Simulation summary

formula; symmetry; system; experiment; functional; remark; net moment [μB per atom]
Ni2In-type MnNiSi; -; at 1.5 GPa; MnNiSi (Pnma) at ambient pressure: saturation moment per atom = 0.8733 μB (saturation magnetization); DFT-PBEsol; -; 0.77
CmS2; P21/m; +0.8% uniaxial strain along [001]; -; hybrid DFT (HSE06); -; 0.00
beta-O; R-3m; -; -; HSEsol; -; 1.00
UIr2Si2; P4/nmm, tetragonal; -; -; DFT (LDA); not the ground state; 0.17
CoCuSn; I4mm, tetragonal; at 8 GPa; -; DFT (LDA); -; 0.20
Ni2In-type MnFeGe; P63/mmc; +3% uniaxial strain along [1-100]; -; LAK; -; 1.82
Ba3CaTi4O10; I4/mmm; -; -; rMS-RPBEl; -; 0.05
Cr3NiP4; Pm, monoclinic; -; -; DFT-PBEsol; -; 0.20
caesium manganese bromide; P6_3/mmc, hexagonal; -; -; DFT-PBEsol; not the ground state; 1.00
AgTlMnTe2; F222, orthorhombic; at 1 GPa; -; DFT (r2SCAN); -; 0.00
Ni4Ag5Cu; P4/mmm, tetragonal; -; -; hybrid DFT (HSE06); -; 0.38
Fe6GaGe; P4/mmm; -; -; DFT (r2SCAN); -; 1.86